compound & space group & system & theory & calculated band-gap energy [eV] & experiment \\
\hline
lithium thiogallate (LiGaS$_{2}$) & Pmn2$_{1}$, no. 31 & (100) surface plane, 5.7 Å slab & HSE06@PBE & 3.26 & bulk LiGaS2 (Pna21): band gap = 4.15 eV \\
rock-salt ZrC & Fm-3m & (001) surface, 7.1 Å film & r²SCAN & 0.00 & - \\
K$_{2}$PtC$_{2}$ (potassium platinum carbide) & P-3m1, no. 164 & (11-20) surface plane, 7.8 Å slab & HSE06@PBE & 1.16 & - \\
C14 HfAl$_{2}$ & - & (10-10) surface plane, 13.5 Å slab & GGA-PBE & 0.00 & - \\
CsCl-type SiRu & Pm-3m, no. 221 & (110) surface plane, 4.1 Å slab & r²SCAN & 0.00 & bulk SiRu (P213): band gap = 0.31 eV (activated resistivity) \\
lithium chloride (LiCl) & - & (110) thin film, approx. thickness 7 Å, Ag instead of the outermost Li & HSE06@PBE & 3.51 & - \\
ordered AlSb$_{0.5}$As$_{0.5}$ & P-4m2, no. 115 & - & rSCAN & 1.03 & - \\
ordered YSc$_{0.5}$In$_{0.5}$N$_{2}$ & I4/mmm, no. 139 & - & GGA-PBE & 0.49 & - \\
W4NbMoC6 & Cm & - & GGA-PBEsol & 0.00 & - \\
bismuth sulfide (Bi$_{2}$S$_{3}$) & R-3m, no. 166 & 2D slab, 2 layers thick & r2SCAN+D4 & 1.00 & bulk Bi2S3 (orthorhombic, Pnma): band gap = 1.3 eV \\
BaAg$_{2}$SnSe$_{4}$ (barium silver tin selenide) & I222, no. 23 & (010) surface plane, 11.1 Å slab & AM05 & 1.03 & bulk BaAg2SnSe4 (orthorhombic, I222): band gap = 1.42 eV \\
tungsten disulfide (WS$_{2}$) & Pmn2$_{1}$, no. 31 & - & PW91 & 0.00 & WS2 (P63/mmc): band gap = 1.35 eV (indirect, bulk) \\
ordered Ba$_{0.5}$Sr$_{0.5}$TiO$_{3}$ & I4mm, no. 107 & - & HSE06 & 3.24 & Ba0.5Sr0.5TiO3 (alloy, Pm-3m): optical gap = 3.05 eV (film, spin-coated at 5500 rpm on Si(100), annealed 850 C, reflectance Tauc plot) \\
intermetallic RuNiAl$_{3}$ & I4mm, no. 107 & (110) surface plane, 4.3 Å slab & GGA-PBE & 0.00 & - \\
zinc-blende AlAs & F-43m & (110) surface, 10.1 Å film & GGA-PBE & 0.81 & bulk AlAs (F-43m): band gap = 2.16 eV \\
BiTaSe$_{4}$ (bismuth tantalum selenide) & Cm, no. 8 & 2D slab, 1-layer & GGA-PBE & 0.00 & - \\
GaAlAsSb & P3m1 & (11-20) surface, 8.4 Å film & GGA-PBE & 1.05 & - \\
InGaAlAs3 & P3m1 & - & PBE+D3(BJ) & 0.18 & - \\
Ge$_{3}$As$_{4}$ & P-43m, no. 215 & - & RPBE & 0.31 & - \\
InAlO$_{3}$ (indium aluminum oxide) & R3c, no. 161 & - & HSE06@PBE & 4.03 & - \\
intermetallic GaAl$_{2}$ & Immm, no. 71 & (001) surface plane, 17.4 Å slab & GGA-PBE & 0.00 & - \\
L12 MnNi$_{3}$ & - & (111) surface plane, 6.1 Å slab & LDA & 0.00 & bulk MnNi3 (ordered fcc, Pm-3m): band gap = 0 eV (metallic, no gap) \\
Ba$_{3}$Ge$_{2}$ (barium germanide) & P4$_{3}$2$_{1}$2, no. 96 & (100) surface plane, 12.5 Å slab & GGA-PBEsol & 0.00 & - \\
bismuth oxybromide (BiOBr) & Pnma, no. 62 & - & HSE06@PBE & 3.63 & BiOBr (P4/nmm): band gap = 2.75 eV \\